Crystal & Space group & System & Functional & Remark & Electron work function [eV] & measured \\
\hline
Al2Pd3Hf & P-3m1, trigonal & (10-10) surface, 11.5 Å thick film & r2SCAN & - & 3.72 & - \\
Ti5Ru4Cu & P4/m & (101) surface, 11.1 Å film & r2SCAN & - & 3.48 & - \\
GaBa4O & Pmn21, orthorhombic & (110) surface, 12.4 Å thick film & r2SCAN & - & 2.38 & - \\
SrMgAu5 & I-4m2 & (100) surface, 14.3 Å film & mBEEF & - & 4.56 & - \\
RhZnLaGe2 & I-4m2, tetragonal & (100) surface, 4.2 Å thick film & PBEsol & - & 3.75 & - \\
NiVGe & P21/m, monoclinic & (010) surface, 8.1 Å thick film & LDA & - & 4.84 & - \\
RhBa2 & P42/mnm, tetragonal & (001) surface, 11.4 Å thick film & r2SCAN+SOC & - & 2.24 & - \\
AlPtLa2 & R3m, rhombohedral & (11-20) surface, 13.6 Å thick film & LDA & - & 3.43 & - \\
GaHfSc2 & - & (110) film, ≈9-Å-thick layer, indices in the ordered crystal's lattice basis & LDA & - & 3.89 & - \\
Sc4RhInGa2 & R-3m & (11-20) surface, 9.5 Å film & r2SCAN+rVV10+SOC & - & 3.64 & - \\
CoRu3WSi5 & P4mm, tetragonal & (110) surface, 4.1 Å thick film & HISS & - & 4.93 & - \\
Co3Ni & I4/mmm & (100) surface, 3.5 Å film & r2SCAN & - & 4.54 & - \\
dicobalt boride & I4/mcm, tetragonal & (100) surface, 7.4 Å thick film & r2SCAN & doubtful & 4.03 & - \\
Ni6W7 & R-3m, rhombohedral & (10-11) surface, 8.1 Å thick film & PBEsol & - & 4.67 & - \\
Cu2RuTa & I4/mmm, tetragonal & (100) surface, 3.6 Å thick film & r2SCAN & - & 4.24 & - \\
Ag5Sc4Mg & P4/mmm, tetragonal & (101) surface, 9.8 Å thick film & HSEsol & - & 3.62 & - \\
WV3 & Fm-3m, cubic & (110) surface, 6.4 Å thick film & LDA+SOC & - & 5.09 & - \\
AcPtI & - & neutral Ac vacancy in a sheet, 24-atom cell & r2SCAN+rVV10 & doubtful & 4.83 & - \\
Hf5Ru4Ni & P4/mmm & (101) surface, 12.5 Å film & PBEsol & - & 3.83 & - \\
Al3NiSc3Si2 & - & (10-10) film, thickness ≈ 11 Å, indices referred to the ordered cell, Ti substituted for the outermost Sc & mBEEF & - & 4.03 & - \\
Al6Cu7 & R-3m, rhombohedral & (10-11) surface, 8.3 Å thick film & PBEsol & - & 4.60 & - \\
BiAgSTe & P4/nmm, tetragonal & (100) surface, 11.7 Å thick film & r2SCAN+SOC & - & 4.99 & - \\
HfLa4As5 & I4, tetragonal & (100) surface, 9.4 Å thick film & r2SCAN+SOC & - & 3.07 & - \\
V3AsN & Cmcm, orthorhombic & (110) surface, 11.7 Å thick film & optB88-vdW & - & 3.92 & - \\
NiPtFe2 & I4/mmm, tetragonal & (100) surface, 3.6 Å thick film & BEEF-vdW & - & 4.86 & - \\
WRb2F4Cl2 & C2/m, monoclinic & (010) surface, 9.2 Å thick film & PBEsol & - & 2.89 & - \\
Nb3WC4 & R-3m & (11-20) surface, 7.8 Å film & WC & - & 3.84 & - \\
perovskite IrSrO3 & Pnma, orthorhombic & (001) surface, 5.5 Å thick film & r2SCAN & - & 4.38 & IrSrO3 (orthorhombic perovskite, Pnma): work function = 5.3 eV (film, XPS secondary electron cut-off) \\
Sn3AgNi3 & Cm, monoclinic & (010) surface, 8.2 Å thick film & HISS & - & 4.50 & - \\
SnNiPdTi & F-43m, cubic & (110) surface, 11.0 Å thick film & HSE06 & - & 4.36 & - \\
Ta2WMo3N4 & P4mm & (110) surface, 6.4 Å film & r2SCAN & - & 3.60 & - \\
Ti2HfTe6 & - & neutral hafnium vacancy in a sheet, 36 atoms/cell & r2SCAN+D3(BJ) & - & 5.43 & - \\